Simulation summary

Ba₂CuO₂F (space group R3̄m) by HSE06 => calculated band gap 3.9 eV
Be₂Ge₂PBi₂As (space group P1) by HSE06 => formation energy 0.0 eV atom⁻¹
rhombohedral LaAlO3 (space group R-3c), -1.6% uniaxial strain along [0001] by r²SCAN => calculated band gap 4.4 eV; vs experiment: unstrained LaAlO3 (R-3c): band gap 5.6 eV (single crystal, optical measurement)
YScF₆ (space group Fm3̄m) by LDA => εs 7